Simulation summary

- monoclinic In2CuAg2 [C2/m, No. 12]: DFT (r2SCAN) volume 18.7 Å³ per atom
- hexagonal InZr3N2 [P63/mmc, No. 194], under 8 GPa pressure: DFT-PBEsol density of states within about 0.4 eV of the Fermi level 0.470 states/eV per atom
- monoclinic FeSbTe [P21/c, No. 14]: PET-OMat-S (machine-learned potential) volume 20.5 Å³ per atom
- orthorhombic CBr3F [Pnma, No. 62], under 6 GPa pressure: GLLB-SC (remark: doubtful) hole mass (harmonic mean over directions) 1.543 m_e
- CrB-type NbB: WC volume 11.3 Å³ per atom [experiment: volume 11.39 Å³/atom (diffraction)]
- In2Al5P5Sb2 [R3m], -3% uniaxial strain along [11-20]: hybrid DFT (HSE06) calculated smallest direct gap 0.986 eV, energy relative to the unstrained cell 7.696 meV/atom, uniaxial stress, positive in tension -3.393 GPa
- Y4BiSb3 [Cmmm]: PET-OMat-S (machine-learned potential) volume 30.4 Å³ per atom
- orthorhombic AsInO3 [Pnma, No. 62]: DFT-PBEsol calculated band gap 2.05 eV
- triclinic C16H8N2 [P-1, No. 2], under 3 GPa pressure: DD-PBE0 calculated band gap 2.57 eV
- rhombohedral AgMg2O6Cl [R3, No. 146]: DFT-PBEsol formation energy -0.81 eV per atom
- trigonal MoWNbS6 [P3m1, No. 156], under uniaxial strain of -1.5% in the [11-20] direction: MS-B86bl density of states within about 0.2 eV of the Fermi level 0.281 states/eV per atom
- rhombohedral Ag2ScNaCl6 [R3, No. 146], under 1.5 GPa pressure: hybrid DFT (HSE06) change in volume -4.551 %
- NiN4H6O4 [C2/m]: DFT (r2SCAN) mean electron effective mass 2.79 electron masses
- orthorhombic AlCuTe2 [Pmn21, No. 31]: SG4 lowest optical phonon at the zone centre (negative if imaginary) 39.77 cm⁻¹
- CsZnP [P-6m2]: PET-MAD-S 1.6 (machine-learned potential) volume 28.0 Å³ per atom
- monoclinic Pb2In8AsP3 [Pm, No. 6]: DFT (r2SCAN) elastic Debye temperature 228.7 K